Calculated properties

According to BLYP+D3(BJ)+SOC, LiCdIrH6 (F-43m, No. 216) (remark: without LO-TO splitting) has a highest optical phonon frequency at Γ of 2130 cm⁻¹.

Experimentally, unstrained BaO (Fm-3m) has a highest zone-centre phonon of 146 cm⁻¹ (infrared TO mode). At the PET-OMAD-S+D3(BJ) (machine-learned potential) level, NiAs-type BaO (ε_biax = +2% in the (10-10) plane) (remark: without LO-TO splitting) shows a highest optical phonon frequency at Γ of 420 cm⁻¹.

At the DFT (r2SCAN) level, NaZr2PTe2 (R-3m, No. 166) (remark: without LO-TO splitting) shows a highest optical phonon frequency at Γ of 347 cm⁻¹.

According to DFT (PBEsol), AuPd2In3 (P4/mmm, No. 123) (remark: without LO-TO splitting) has a highest optical phonon frequency at Γ of 156 cm⁻¹.

At the MACE-MPA-0 (machine-learned potential) level, TaRuN2 (Pmm2, No. 25) (remark: doubtful: it relaxed to a cell whose proportions differ from the given one's by over 8%; without LO-TO splitting) shows a highest optical phonon frequency at Γ of 444 cm⁻¹.

According to DFT (PBEsol), Na2Li2CaP2 (R-3m, No. 166) ([1-100] axis strained uniaxially by -2.4%) (remark: without LO-TO splitting) has a highest optical phonon frequency at Γ of 439 cm⁻¹.

According to DFT (PBEsol), Pb5S2Se2Te (R3m) (+2% uniaxial strain along [0001]) (remark: without LO-TO splitting) has a highest optical phonon frequency at Γ of 218 cm⁻¹.

According to optB88-vdW, delafossite ScCuO2 (R-3m, No. 166) (ε_biax = +1% in the (11-20) plane) (remark: without LO-TO splitting) has a highest optical phonon frequency at Γ of 658 cm⁻¹.

According to CHGNet 0.3.0 (machine-learned potential), MgZnPbSnS4 (P2/m, No. 10) ([010] axis strained uniaxially by +2.4%) (remark: without LO-TO splitting) has a highest optical phonon frequency at Γ of 259 cm⁻¹.

According to DFT (PBEsol), Pb2SeTe (P4/nmm, No. 129) (+2.4% biaxial (001) strain at constant perpendicular cell length) (remark: without LO-TO splitting) has a highest optical phonon frequency at Γ of 124 cm⁻¹.

At the vdW-DF-C09 level, BI3 (P63/m, No. 176) (pressure: 4 GPa) (remark: without LO-TO splitting) shows a highest optical phonon frequency at Γ of 693 cm⁻¹.

At the PET-OMAD-S (machine-learned potential) level, CdGa4Sb4S (R3m) (remark: without LO-TO splitting) shows a highest optical phonon frequency at Γ of 321 cm⁻¹.

According to DFT (r2SCAN), pyrochlore Lu2Ti2O7 (remark: without LO-TO splitting) has a highest optical phonon frequency at Γ of 802 cm⁻¹.

At the DFT (r2SCAN) level, Ga2AlN2As (Cm, No. 8) (in the unit cell of Ga2AlN2P) (remark: without LO-TO splitting) shows a highest optical phonon frequency at Γ of 686 cm⁻¹.

According to SevenNet-l3i5 (machine-learned potential), Na2SnTeO6 (R3) (remark: without LO-TO splitting) has a highest optical phonon frequency at Γ of 645 cm⁻¹.

At the PET-OMat-S+D3(BJ) (machine-learned potential) level, BaV2O6 (Pbam, No. 55) (remark: doubtful: it relaxed to a cell whose proportions differ from the given one's by over 8%; without LO-TO splitting) shows a highest optical phonon frequency at Γ of 911 cm⁻¹.

According to DFT (LDA), Ti2Ni (I4/mmm, No. 139) (remark: without LO-TO splitting) has a highest optical phonon frequency at Γ of 336 cm⁻¹.

According to DFT (r2SCAN), HgGe2Sn2Te5 (Imm2, No. 44) (remark: without LO-TO splitting) has a highest optical phonon frequency at Γ of 144 cm⁻¹.

At the DFT (PBEsol) level, zircon-type BNbO4 (remark: without LO-TO splitting) shows a highest optical phonon frequency at Γ of 976 cm⁻¹.

According to DFT (PBEsol), AgCuHgSiSe4 (I-4) (remark: without LO-TO splitting) has a highest optical phonon frequency at Γ of 391 cm⁻¹.

At the DFT (r2SCAN) level, Ga5AlAs6 (P31m, No. 157) (remark: without LO-TO splitting) shows a highest optical phonon frequency at Γ of 352 cm⁻¹.

According to GFN1-xTB (tight binding), Ge3Si (Pmma, No. 51) (remark: without LO-TO splitting) has a highest optical phonon frequency at Γ of 323 cm⁻¹.

At the hybrid DFT (HSE06) level, MgMnC2O6 (R-3, No. 148) (-1.5% biaxial (10-10) strain at constant perpendicular cell length) (remark: without LO-TO splitting) shows a highest optical phonon frequency at Γ of 1501 cm⁻¹.

According to PET-OMAD-S (machine-learned potential), NaGeP (R3m) (remark: without LO-TO splitting) has a highest optical phonon frequency at Γ of 358 cm⁻¹.